Simulation summary

PBEsol gives S-site C (CS) (next to 2 Ag and 2 Ge) in Ag2GeS3 (Cm) (1 in every 18 substituted) a calculated maximum gap around the Fermi energy of 0.339 eV and a calculated E_LUMO − E_HOMO of 0.049 eV. Measurements on undoped Ag2GeS3 (Cmc21) find a band gap of 1.98 eV (optical absorption edge).

HSE06 predicts that Sb substituting for Ge in SnGeO4 (I41md) (25% Sb) has a calculated maximum gap around the Fermi energy of 2.050 eV and a calculated E_LUMO − E_HOMO of 0.000 eV.

HSE06 predicts that Al2Ga4PAs5 (R3) has a calculated maximum gap around the Fermi energy of 1.670 eV and a calculated E_LUMO − E_HOMO of 1.670 eV.

HSE06 predicts that K-site Ba (BaK) in K2H6SnO6 (R-3) (1 in every 8 substituted) has a calculated maximum gap around the Fermi energy of 5.296 eV and a calculated E_LUMO − E_HOMO of 0.000 eV.

HSE06 gives Zn-site Al (AlZn) (site 4 of 7) in Zn7CdS8 (Pm) (1 in every 14 substituted) (remark: doubtful: the run may have ended in a false, metastable or unconverged electronic or spin state) a calculated maximum gap around the Fermi energy of 2.819 eV.

HSE06+D3(BJ) predicts that Bi3ScSb2Te9 (P3m1) has a calculated maximum gap around the Fermi energy of 0.708 eV and a calculated E_LUMO − E_HOMO of 0.708 eV.

HSE06 gives Cu-site Ag (AgCu) in PtCuCaO4 (Imma) (1 in every 4 substituted) (remark: doubtful: the moment doesn't fit the electron count, so bands are partly filled on this k-mesh) a calculated maximum gap around the Fermi energy of 1.794 eV, a calculated E_LUMO − E_HOMO of 0.000 eV, a total magnetic moment per cell of 3 μ_B and a highest spin magnetic moment among all atomic sites of 0.719 μ_B.

HSE06 predicts that W substituting for Cu in chalcopyrite CuGaSe2 (I-42d) (1 in 10) has a calculated maximum gap around the Fermi energy of 0.566 eV and a calculated E_LUMO − E_HOMO of 0.000 eV. Measurements on undoped CuGaSe2 (chalcopyrite, I-42d) find a band gap of 1.68 eV (300 K).

r2SCAN+rVV10 gives neutral interstitial Cr (Cr_{i}) in TiCrAgS4 (P2/m) (cell size N_atoms = 28) (remark: doubtful: the moment doesn't fit the electron count, so bands are partly filled on this k-mesh) a calculated maximum gap around the Fermi energy of 0.366 eV and a calculated E_LUMO − E_HOMO of 0.000 eV.

rVV10 predicts that Ag-site Cd (CdAg) in AgNCO (P21/m) (1 in every 8 substituted) (remark: doubtful: it relaxed to a cell whose proportions differ from the given one's by over 8%) has a calculated maximum gap around the Fermi energy of 1.166 eV and a calculated E_LUMO − E_HOMO of 0.000 eV.

HSE06 predicts that a neutral Al vacancy (VAl) (next to 1 As and 3 P) in Al3InP3As (C2) (cell size N_atoms = 48) has a calculated maximum gap around the Fermi energy of 0.697 eV, a calculated E_LUMO − E_HOMO of 0.697 eV, a total magnetic moment per cell of 1 μ_B and a highest spin magnetic moment among all atomic sites of 0.188 μ_B.

HSE06 predicts that BiCa2I (R-3m) has a calculated maximum gap around the Fermi energy of 1.666 eV and a calculated E_LUMO − E_HOMO of 1.666 eV.

HSE06 gives Sn3O4 (tritin tetroxide) (P21/c) a calculated maximum gap around the Fermi energy of 2.486 eV and a calculated E_LUMO − E_HOMO of 2.486 eV. Measurements on Sn3O4 (P21/c) find a band gap of 2.46 eV (powder, nanostructure, UV-vis diffuse reflectance).

DD-RSH-CAM gives Na2CsH3 (Immm) a calculated maximum gap around the Fermi energy of 5.328 eV and a calculated E_LUMO − E_HOMO of 5.328 eV.

HSE06+D3(BJ) predicts that a neutral Cl interstitial in LiZnCl3 (C2/m) (30-atom cell) has a calculated maximum gap around the Fermi energy of 3.555 eV, a calculated E_LUMO − E_HOMO of 1.926 eV, a total magnetic moment per cell of 1 μ_B and a highest spin magnetic moment among all atomic sites of 0.493 μ_B.

HSE06 gives Cd-site Ta (TaCd) in stannite-type CdCu2SiTe4 (12.5% Ta doping) a calculated maximum gap around the Fermi energy of 0.810 eV and a calculated E_LUMO − E_HOMO of 0.000 eV.